First-principles data

When AlGaInAs$_3$ (Imm2, No. 44) is calculated with DFT (PBEsol), the volume is 24.5 Å³/atom.
When YTe (P$\bar{6}$m2, No. 187) is calculated with PET-OMat-S (machine-learned potential), the volume is 29.6 Å³/atom. In the lab, YTe (Fm-3m) shows a volume of 28.57 Å³/atom (diffraction).
When chalcopyrite AlAgTe$_2$ is calculated with DFT (PBEsol), the volume is 29.9 Å³/atom. When it is measured, the volume is 29.31 Å³/atom (diffraction).
We ran LAK on MgCdTe2 (P-4m2) and found that its volume is 36.0 Å³/atom.